First-principles data

According to PET-MAD-S 1.6 (machine-learned potential), CuAlAs2P2 (C2) (-0.5% biaxial strain in the (001) plane) has a volume of 19 Å³/atom.
Experiment gives ZnS (F-43m) a volume of 20.51 Å³/atom (diffraction). At the PBEsol level, sphalerite (ZnS) shows a volume of 19 Å³/atom.
According to PBE, Zn$_{3}$Cd$_{5}$Te$_{8}$ (Cm) has a volume of 34 Å³/atom.
At the optB88-vdW level, WNbSe$_{2}$Te$_{2}$ (P3m1) ((0001) plane strained biaxially by +1.5%) shows a volume of 26 Å³/atom.